Mg2HfSe4 (space group P4122)
functional: r2SCAN+rVV10
G: 22 GPa
E: 60 GPa

B2 Nb1 O6 Tl1 (space group Pna2$_1$, orthorhombic)
functional: r2SCAN
volume: 14 A^3/atom
experiment: volume = 13.69 Å³/atom (diffraction)

Ca2 Te3 Tl2 (space group R-3m, rhombohedral)
functional: r2SCAN+rVV10
bulk modulus: 30 GPa

Ni3 O15 Se4 (space group C2/c, monoclinic)
functional: r2SCAN+U+rVV10
E$_f$: -0.9 eV per atom

Ta3Ir4Al2Sb3 (space group P4/mmm), (001) surface
functional: r2SCAN+rVV10
surface energy: 0.7 J/m^2

As2 O6 Pb1 (space group P-31m, trigonal)
functional: HSE06
E$_f$: -1.3 eV per atom

Cd3 In1 Li1 S5 (space group Pm, monoclinic)
functional: r2SCAN+rVV10
E$_f$: -0.8 eV per atom

Au7 Pd3 (space group C2/m, monoclinic)
functional: r2SCAN
bulk modulus: 163 GPa

Ni8 Se15 Si1 (space group Cm, monoclinic)
functional: r2SCAN
largest atomic magnetic moment: 1.20 Bohr magnetons
magnetization: 0.00 T

Cu3PS4 (space group Pmn21)
functional: DD-r2SCANH with spin-orbit coupling
energy by which the lowest direct gap exceeds the band gap with the DD-r2SCANH functional: 0.12 eV

Sr3Ca2As3 (space group P63/mcm)
functional: r2SCAN+rVV10
volume: 29 A^3/atom

VO[BO2(OH)2] (space group P-1)
functional: r2SCAN+U+rVV10
volume: 10 A^3/atom